Simulation summary

Within HISS+SOC, a neutral lead vacancy (next to 5 Se and 1 Te) in CdPb5Se3Te3 in No. 1 (supercell size: 24 atoms) is found to have a calculated widest gap near the Fermi level of 0.519 eV and a calculated gap between filled and empty levels of 0.000 eV.
A neutral P-on-As antisite (site 4 of 5) in InAl7PAs7 in Cm (32-atom cell) was studied in r²SCAN+rVV10, where its calculated widest gap near the Fermi level equals 1.622 eV and its calculated gap between filled and empty levels equals 1.622 eV.
Within r2SCAN, an antimony-for-lead substitution (site 1 of 6) in Pb6SSe2Te3 in No. 156 (1/18 substitution) is found to have a calculated widest gap near the Fermi level of 0.646 eV and a calculated gap between filled and empty levels of 0.000 eV.
Within HSE06, an arsenic-for-sulfur substitution (site 3 of 3) in Pb4S3Se in No. 65 (1/12 substitution) is found to have a calculated widest gap near the Fermi level of 0.538 eV and a calculated gap between filled and empty levels of 0.000 eV.
Within r²SCANh, a tin-for-magnesium substitution (4-fold site) in magnesium orthosilicate in No. 36 (1/20 substitution) is found to have a calculated widest gap near the Fermi level of 3.559 eV and a calculated gap between filled and empty levels of 3.559 eV. Experiment gives undoped Mg2SiO4 (forsterite, Pnma) a band gap of 8.7 eV (300 K, normal-incidence specular reflectance).
An iron-for-niobium substitution in cubic double perovskite strontium aluminum niobate (1/4 substitution) was studied in HSE06 (remark: doubtful), where its calculated widest gap near the Fermi level equals 1.827 eV.
Within DD-PBE0, a mercury-for-cadmium substitution in ZnCdSi2P4 in No. 82 (1/5 substitution) is found to have a calculated widest gap near the Fermi level of 2.034 eV and a calculated gap between filled and empty levels of 2.034 eV.
Within mBEEF, a neutral O interstitial in Si6CGe5 in C222 (24-atom cell) is found to have a calculated widest gap near the Fermi level of 0.694 eV and a calculated gap between filled and empty levels of 0.694 eV.
A calcium-for-zinc substitution in cubic zinc telluride (1/16 substitution) was studied in evGW0@r²SCAN, where its calculated widest gap near the Fermi level equals 2.448 eV and its calculated gap between filled and empty levels equals 2.448 eV. Measurements on undoped ZnTe (F-43m) find a band gap of 2.39 eV (2 K).
Sb substituting for Pb (site 2 of 3) in Pb4S3Te in Cm (25% Sb) was studied in OFR2, where its calculated widest gap near the Fermi level equals 0.382 eV and its calculated gap between filled and empty levels equals 0.000 eV.
Within DD-RSH-CAM, an arsenic-for-sulfur substitution (site 2 of 5) in KB3S5 in No. 1 (1/20 substitution) is found to have a calculated widest gap near the Fermi level of 2.668 eV, a calculated gap between filled and empty levels of 2.668 eV, a net spin moment of the cell of 1 μB and a largest spin moment on one atom of 0.389 μB.
Within HSE06, a cadmium-for-mercury substitution (site 3 of 4) in Hg4Mg2Se3Te3 in No. 1 (1/12 substitution) is found to have a calculated widest gap near the Fermi level of 0.584 eV and a calculated gap between filled and empty levels of 0.584 eV.